{"formula": "hafnium titanium nitride (Hf3TiN2)", "sg": "Amm2", "xc": "PET-OMat-S (machine-learned potential)", "bulk modulus B [GPa]": 190}
{"formula": "Nb6AlIr", "sg": "Pm-3", "xc": "r2SCAN", "bulk modulus B [GPa]": 200}
{"formula": "CaIn", "sg": "I4/mmm", "xc": "LDA", "average DOS within approximately ±0.4 eV of the Fermi level [states/eV per atom]": 0.452}
{"formula": "half-Heusler PdSbSc", "xc": "HSE06", "computed largest gap near E_F [eV]": 0.478, "computed HOMO-LUMO gap [eV]": 0.478, "experiment": "band gap 0.23 eV"}
{"formula": "HfZrO4", "sg": "P21", "case": "(001) surface, 10.4 Å film", "xc": "PBE0@PBE", "EA [eV]": 0.96}
{"formula": "Ca-Mg compound CaMg", "sg": "Cmmm", "xc": "PBE", "unit-cell parameter a [angstrom]": 3.925, "unit-cell edge length b [angstrom]": 16.98, "c-axis lattice parameter [angstrom]": 5.659, "calculated density [g/cm³]": 1.700, "mean NN distance [angstrom]": 3.291, "closest atom–atom distance [angstrom]": 3.161}
{"formula": "GeN2OSi", "sg": "Cm", "case": "(010) slab, 8.9 Å thick film", "xc": "WC", "VBM depth below vacuum [eV]": 6.57}
{"formula": "Fe-Co-Pt compound FeCoPt", "sg": "Imm2", "case": "(100) slab, 5.3 Å thick film", "xc": "PBEsol", "magnetic moment [μB per atom]": 1.73}